1. FeSb2 [#58]: r2SCAN volume per atom 21.1 Å^3/atom; vs expt.: volume = 20.94 Å³/atom (diffraction)
2. In5.333Sc0.667WO12 [#148], disordered solid solution: r2SCAN volume per atom 12.2 Å^3/atom
3. MnTaS4 [#12]: r2SCAN+rVV10 volume per atom 19.6 Å^3/atom
4. Zn2SeS [P-4m2]: r2SCAN volume per atom 21.1 Å^3/atom
5. Gd7O12 [#148]: r2SCAN volume per atom 14.7 Å^3/atom
6. GaP1−xAsx (x = 0.745) [#216], disordered solid solution: r2SCAN volume per atom 22.1 Å^3/atom
7. NpS2Cl2 [C2/m]: r2SCAN+rVV10 volume per atom 26.4 Å^3/atom
8. Lu2Ti1.3Sn0.7O7 [#227], disordered solid solution: r2SCAN volume per atom 11.8 Å^3/atom
9. Ti0.75V2.25B4 [Immm], random alloy: r2SCAN volume per atom 8.7 Å^3/atom
10. (MgxPd1−x)2Si (x = 0.738) [#225], disordered solid solution: r2SCAN (remark: The cell didn't keep the structure that is given, since its atoms moved up to 1.1 Å from their sites, so its values are those of a distorted form) volume per atom 19.5 Å^3/atom
11. ScxV1−xNi2Sn (x = 0.75) [#225], disordered solid solution: r2SCAN volume per atom 14.7 Å^3/atom
12. Ni0.75Co0.25O [Fm-3m], random alloy: r2SCAN+U volume per atom 9.3 Å^3/atom